Calculated properties

Task: estimate the r²SCAN+D3(BJ) result for 1T''-VTe2 in C2/m, #12.
Answer: volume 24.3 Å³/atom

Task: estimate the optB86b-vdW result for rock-salt SrO in Fm-3m (+1% biaxial strain in the (110) plane) (remark: doubtful).
Answer: mean electron effective mass 0.52 m_e
Experimentally, unstrained SrO (Fm-3m) has an electron mass of 0.77 m_e (polaron, Hall mobility).

Q: What does PET-OMAD-S+D3(BJ) (machine-learned potential) give for SeO2 in P2_12_12_1, #19?
A: The volume is 13.8 Å³/atom.
Experimentally, SeO2 (P42/mbc) has a volume of 14.58 Å³/atom (139 K, diffraction).

Task: estimate the r2SCAN result for the tin phosphide Sn3P4 in P-43m, #215 ((111) in-plane biaxial strain of +1.6%, no out-of-plane cell relaxation) (remark: doubtful).
Answer: hole mass (harmonic mean over directions) 0.344 m_e

Q: What does r2SCAN give for intermetallic Fe8Pd3Pt2Ni3 in Amm2, #38?
A: The net magnetic moment is 1.73 μB/atom.

Task: estimate the r²SCAN+rVV10 result for the zirconium palladium silicide Zr2PdSi2 in C2/m, #12 (remark: doubtful: it includes the strain energy of another functional's geometry).
Answer: formation energy -1.01 eV/atom

Task: estimate the r²SCAN+D3(BJ) result for CS2 in P4_2/mnm, #136 (at 4 GPa).
Answer: volume 20.3 Å³/atom

Q: What does rev-vdW-DF2 give for TiSnZrS3Se3 in R3, #146?
A: The formation energy is -1.03 eV/atom.

Task: estimate the PET-OMat-S (machine-learned potential) result for LiMgLa2Ir2Si4 in C222, #21.
Answer: volume 18.3 Å³/atom

Q: What does PBEsol give for intermetallic VNi7 in P-6m2, #187 (keeping the HfNi7 lattice) (remark: doubtful: the average over energy may be far from the value at the Fermi level itself, and can even change the other way)?
A: The density of states within about 0.2 eV of the Fermi level is 1.605 states/eV per atom.

Task: estimate the PBEsol result for chalcopyrite CuBSe2.
Answer: formation energy -0.13 eV/atom

Q: What does PBEsol give for intermetallic IrCu2Ni in I4/mmm, #139 (under biaxial strain of -0.8% in the (100) plane)?
A: The volume is 11.9 Å³/atom.

Q: What does LDA give for intermetallic Sc4Ag2AuAl in R-3m, #166?
A: The volume is 18.4 Å³/atom.

Task: estimate the vdW-DF-cx result for the cesium magnesium iridium chloride CsMgIrCl6 in P312, #149.
Answer: volume 29.3 Å³/atom

Task: estimate the M11-L result for Ge2PN3 in P2_1, #4.
Answer: mean electron effective mass 0.65 m_e

Task: estimate the LDA result for RbBrCl2 in R-3m.
Answer: elastic Debye temperature 179.0 K